Crystal & Space group & System & expt. & Theory & Mean atomic volume [Å³/atom] \\
\hline
LuYRu$_2$Si$_2$ & P4mm & - & - & DFT-r2SCAN & 18.7 \\
ThSi2-type YSi$_2$ & I4$_1$/amd & -1.5% biaxial strain in the (110) plane & unstrained YSi2 (P6/mmm): volume 17.71 Å³/atom (diffraction) & DFT-HSE06 & 18.7 \\
Pt5SnSb & P4/mmm & - & - & DFT (LDA) & 17.1 \\
MnSe & Cmc21 & - & MnSe (P63mc): volume 24.70 Å³/atom (diffraction) & DFT-r2SCAN & 25.0 \\
LaAuCuGa & R3m & - & - & DFT-PBEsol & 20.4 \\
Sr2WAlO6 & Fm-3m & - & - & PET-MAD-S 1.6 (machine-learned potential) & 11.6 \\
Lu$_3$HfPd$_4$ & Cm & +1.6% uniaxial strain along [001] & - & DFT-PBEsol & 19.7 \\
In5NP2As2 & R3m & -0.8% biaxial strain in the (0001) plane & - & DFT-r2SCAN & 24.4 \\
SnSiGe$_2$ & Pmn2$_1$ & - & - & DFT-r2SCAN & 24.8 \\
Ag$_4$AuSn & C2 & - & - & DFT-HSE06 & 18.5 \\
CaAl2PtPb & Fmm2 & - & - & N12 & 21.4 \\
BaCdAgGe$_2$ & I$\bar{4}$m2 & - & - & DFT-PBEsol & 23.0 \\
In$_2$Ga$_2$AsSb$_3$ & Cm & at 3 GPa & - & BLYP & 31.7 \\
K$_2$PtS$_2$ & Cmc2$_1$ & - & K2PtS2 (Immm): volume 23.82 Å³/atom (diffraction) & AM05 & 24.7 \\
C$_3$IN & P2$_1$/m & - & - & HSE06+D3 & 23.2 \\
pyrochlore Lu$_2$V$_2$O$_7$ & - & at 9 GPa & - & DFT-r2SCAN & 10.6 \\